Task: estimate the r²SCAN result for Au3PbO6 [C2/m, No. 12].
Answer: formation energy -0.40 eV/atom

Task: estimate the r²SCAN+U result for monoclinic double perovskite FeCoLa2O6.
Answer: formation energy -2.71 eV/atom

Q: What does r²SCAN+rVV10 give for TcRb2S3 [C2/m, No. 12]?
A: The formation energy is -1.00 eV/atom.

Task: estimate the r²SCAN+rVV10 result for Ca5Sb2As [Pnma, No. 62].
Answer: formation energy -1.27 eV/atom

Task: estimate the r²SCAN result for In2La6C [Fm-3m, No. 225].
Answer: formation energy -0.46 eV/atom

Task: estimate the r²SCAN+rVV10 result for a random substitutional alloy of Rh0.062Ge0.938Se [Pnma, No. 62] (remark: The cell didn't keep the structure that is given, since its layers have bonded to each other (one Rh-Se contact between them has closed from 3.36 to 2.47 Å), so its values are those of a distorted form).
Answer: formation energy -0.19 eV/atom

Task: estimate the r²SCAN result for AgSc6C4 [Cmcm, No. 63].
Answer: formation energy -0.50 eV/atom

In experiments on TiC (Fm-3m), the formation enthalpy is -184.1 kJ/mol (NaCl type, 298 K).
Task: estimate the r²SCAN0 result for rocksalt titanium monocarbide.
Answer: formation energy -1.04 eV/atom

Task: estimate the r²SCAN+U result for Sr2MnNbO6 [I4/m].
Answer: formation energy -3.02 eV/atom

Task: estimate the r²SCAN result for Cd2CeK3O6 [C2/m, No. 12].
Answer: formation energy -1.87 eV/atom

In experiments on FeTi (Pm-3m), the formation enthalpy is -45 kJ/mol, or -0.2332 eV/atom (298 K, solution calorimetry in liquid Al).
Task: estimate the r²SCAN result for B2 FeTi.
Answer: formation energy -0.23 eV/atom

Task: estimate the PBE0 result for Fe2P-type Pt2Ge.
Answer: formation energy -0.54 eV/atom

When PtSb2 (Pa-3) is measured, the formation enthalpy is -161 kJ/mol (at 298 K, by direct synthesis calorimetry).
Q: What does PBE0 give for geversite (platinum diantimonide)?
A: The formation energy is -0.64 eV/atom.

Q: What does r²SCAN give for RuMnCrSi [I-4m2, No. 119]?
A: The formation energy is -0.30 eV/atom.

Task: estimate the r²SCAN0 result for CsVO3 [Pbcm].
Answer: formation energy -2.55 eV/atom

Task: estimate the r²SCAN result for PtV3C [R-3m, No. 166].
Answer: formation energy -0.55 eV/atom